[PET-OMat-S+D3(BJ) (machine-learned potential)] GeSbSe3 [R-3], -0.5% uniaxial strain along [1-100]: volume per atom = 25.9 Å3/atom
[r2SCAN] Sc2Ge [P6_3/mmc]: volume per atom = 19.5 Å3/atom
[PET-OMAD-S (machine-learned potential)] LaYV2O8 [I-4m2]: volume per atom = 14.2 Å3/atom
[LDA] CaLaPtCu [P3m1]: volume per atom = 23.6 Å3/atom
[rVV10] GeO2 [Ibam], at 6 GPa (remark: doubtful: it relaxed to a cell whose proportions differ from the given one's by over 8%): volume per atom = 12.1 Å3/atom [experimental value: GeO2 (P42/mnm) at ambient pressure: volume 9.20 Å³/atom (diffraction)]
[optPBE-vdW] TiSn3S3Se5 [P3m1], -0.8% uniaxial strain along [1-100]: volume per atom = 25.4 Å3/atom
[PBEsol] Al2Sc3N5 [C2/m]: volume per atom = 10.1 Å3/atom
[PET-OMat-S (machine-learned potential)] GaAlP2 [Pmn21]: volume per atom = 20.9 Å3/atom
[r2SCAN-L] HfZr4Zn3 [P4/mmm] (remark: doubtful: it relaxed to a cell whose proportions differ from the given one's by over 8%): volume per atom = 19.6 Å3/atom
[r2SCAN] CdZnS2 [R3m], -2.4% uniaxial strain along [0001]: volume per atom = 22.2 Å3/atom
[PET-OMat-S+D3(BJ) (machine-learned potential)] B3 MgSe, -0.8% biaxial strain in the (001) plane: volume per atom = 25.8 Å3/atom
[PBEsol] Mg2Hg3Se3Te2 [R3m]: volume per atom = 30.1 Å3/atom
[HSE06] Cs2SnPbSb2 [Pm]: volume per atom = 42.5 Å3/atom
[MACE-MPA-0 (machine-learned potential)] HfGe2 [Cmcm], -2% uniaxial strain along [001]: volume per atom = 17.7 Å3/atom [experimental value: unstrained HfGe2 (Cmcm): volume 18.03 Å³/atom (diffraction)]
[PBEsol] Ag2AsS3 [Imm2], -4.5% biaxial strain in the (100) plane: volume per atom = 20.3 Å3/atom
[PET-OMAD-S (machine-learned potential)] Co4Ni4AsP3 [I4mm], at 2.5 GPa: volume per atom = 11.0 Å3/atom
[optB88-vdW] BaSrCaF6 [Imm2]: volume per atom = 16.9 Å3/atom
[LAK] GaB2P3 [P3m1], at 4 GPa: volume per atom = 14.2 Å3/atom
[r2SCAN+rVV10] ZnIn2SnO6 [R3], -2.4% uniaxial strain along [0001]: volume per atom = 11.8 Å3/atom
[MACE-MPA-0 (machine-learned potential)] Ba2Al3GaO8 [P1]: volume per atom = 15.7 Å3/atom
[PBEsol] Hf6PtAl2 [P-62m], -3% biaxial strain in the (11-20) plane: volume per atom = 19.0 Å3/atom
[rVV10] Bi3AsSe6 [R3m]: volume per atom = 28.4 Å3/atom
[PBEsol] Zr2InMg [P4/mmm]: volume per atom = 21.5 Å3/atom
[r2SCAN] Al3InAs4 [P-43m], at 6 GPa: volume per atom = 22.5 Å3/atom